DFT results

With r²SCAN+rVV10, we obtain for GaSiO<sub>3</sub> (space group P2<sub>1</sub>) a density of 3.38 g/cm³, an energy above competing phases of 122 meV/atom and a cohesive energy of 5.68 eV/atom.
With HSE06 hybrid DFT, we obtain for Ga<sub>7</sub>AuCu<sub>8</sub>O<sub>16</sub> (space group P1) a theoretical band gap of 0.66 eV.
Calculations on the (111) surface of antiperovskite Sc3InN (space group Pm-3m) with r2SCAN meta-GGA yield a work function of 4.23 eV.
With r²SCAN+rVV10, for its lowest face, we obtain for Hf<sub>2</sub>Te (space group P4/nmm) a surface energy of 0.24 J/m² and a work function of 3.92 eV.
With r²SCAN with the RPA's correction, we obtain for a neutral O vacancy in MgCdO2 (space group R-3m) an energy of a vacancy of O with the RPA's correction of 4.51 eV.
Calculations on wurtzite-stannite HgCu<sub>2</sub>GeS<sub>4</sub> with r2SCAN meta-GGA yield a bulk modulus of 76 GPa.
With r²SCAN+rVV10, we obtain for ordered Hf<sub>0.5</sub>Ti<sub>0.5</sub>N (space group R-3m) a mean linear thermal expansion at 300 K in the full quasi-harmonic approximation by r2SCAN of 6.9 10⁻⁶/K and a share of the positive part of the expansion at 300 K that modes with a negative Grüneisen parameter cancel, by r2SCAN of 0.00 %.
Calculations on Ti<sub>3</sub>LiTe<sub>6</sub> (space group P-3m1) with r²SCAN+rVV10 yield a density of 5.89 g/cm³, an energy above competing phases of 11 meV/atom, a cohesive energy of 4.02 eV/atom and a states at Fermi level of 0.51 per eV per atom.
Calculations on TiCr2 (space group Fd-3m) with DFT (PBEsol) yield a magnetic moment of 0.00 μB per atom.
With r2SCAN meta-GGA, we obtain for Mg16Zr16BN32 (space group P1) (no spin) a volume of 11.3 Å³ per atom.
Calculations on AlGaCo (space group Pmmm) with r2SCAN meta-GGA yield a density of 5.90 g/cm³, an energy above competing phases of 76 meV/atom, a cohesive energy of 4.00 eV/atom and a states at Fermi level of 0.46 per eV per atom.
Calculations on antiperovskite Co<sub>3</sub>MgC with r2SCAN meta-GGA yield a largest atomic moment of 1.24 μB, a magnetisation of 0.00 T, a size of the spin polarisation at Fermi level of 0.00 % and a lead of parallel spins over the best other order of -34 meV per magnetic atom.
With r²SCAN+U, at the ground state's structure, we obtain for La<sub>4</sub>K<sub>5</sub>Si<sub>4</sub>O<sub>16</sub>F (space group I-4) an estimated depth of Ce³⁺'s 5d level below the conduction band of 0.94 eV.
Calculations on CdBeSi<sub>2</sub>P<sub>4</sub> (space group I-4) with r2SCAN meta-GGA yield a formation energy of -0.32 eV per atom.
With r2SCAN meta-GGA, we obtain for Ag<sub>2</sub>GeSeS<sub>2</sub> (space group Cmc2<sub>1</sub>) a bulk modulus of 55 GPa.
Calculations on NbTi<sub>3</sub>KO<sub>9</sub> (space group Pmn2<sub>1</sub>) with r2SCAN meta-GGA yield a bulk modulus of 133 GPa.
With r2SCAN meta-GGA, we obtain for Ga<sub>5</sub>Co<sub>6</sub>Ge (space group Cmmm) a largest atomic moment of 0.82 μB, a magnetisation of 0.00 T, a size of the spin polarisation at Fermi level of 0.00 % and a lead of parallel spins over the best other order of -21 meV per magnetic atom.
With r2SCAN meta-GGA, we obtain for CrSc<sub>3</sub>Mg<sub>2</sub>S<sub>8</sub> (space group R-3m) a largest atomic moment of 2.80 μB, a magnetisation of 0.00 T and a lead of parallel spins over the best other order of -5 meV per magnetic atom.
Calculations on GeMoO4 (space group C2/m) with HSE06 hybrid DFT yield a magnetic moment of 0.00 μB per atom.
With r2SCAN meta-GGA, we obtain for Mg4RhAg3 (space group P4/mmm) a density of 6.35 g/cm³, an energy above competing phases of 1 meV/atom, a cohesive energy of 2.91 eV/atom and a states at Fermi level of 0.28 per eV per atom.
With r2SCAN meta-GGA, we obtain for BaY2F8 (space group C2/m) a bulk modulus of 89 GPa.
Calculations on a Cu<sub>8</sub>Ge<sub>3</sub>(113) slab (space group C2/m) with r2SCAN meta-GGA yield a surface energy of 0.83 J/m².
With vdW-DF3-opt2, we obtain for Zr2AsTe2 (space group R-3m) a surface energy of the lowest termination of the easiest face of 0.21 J/m² and a work function of the lowest termination of the easiest face of 5.13 eV.
Calculations on CuSi<sub>64</sub> (space group R-3m) with r2SCAN meta-GGA yield a bulk modulus of 97 GPa.
With r2SCAN meta-GGA, we obtain for ordered Hg<sub>0.25</sub>Zn<sub>0.75</sub>Te (space group I-42m) a volume of 30.1 Å³ per atom.
As measured, Ca3Al2O6 (Pm-3m) has a volume of 13.43 Å³/atom (diffraction). Calculations on Ca<sub>3</sub>Al<sub>2</sub>O<sub>6</sub> (C3A) (space group R-3) with r²SCAN+rVV10 yield a volume of 13.6 Å³ per atom.
With r²SCAN+rVV10, we obtain for YbLiSb (space group Pnma) a shear modulus of 34 GPa and a Young's modulus of 81 GPa.
With r²SCAN+rVV10, we obtain for the (001) surface of BaLaCuSe3 (space group Pnma) a semilocal ionisation energy of 2.97 eV and a semilocal electron affinity of 1.59 eV.
Calculations on the neutral point defect V<sub>N</sub> in UPr<sub>2</sub>N<sub>3</sub> (space group C2/m) (N-rich) with r²SCAN+rVV10 yield a formation energy of 4.26 eV.
Calculations on Sn<sub>2</sub>Cd<sub>3</sub>Ag<sub>4</sub>Se<sub>9</sub> (space group P1) with r²SCAN+rVV10 yield a density of 5.72 g/cm³, an energy above competing phases of 39 meV/atom, a cohesive energy of 3.06 eV/atom and a states at Fermi level of 0.01 per eV per atom.
Calculations on β-InSe (space group P63/mmc) with r2SCAN meta-GGA yield a magnetic moment of 0.00 μB per atom.
Calculations on Ga<sub>4</sub>GeSb<sub>2</sub>Se (space group I-4) with HSE06 hybrid DFT yield a theoretical band gap of 0.82 eV.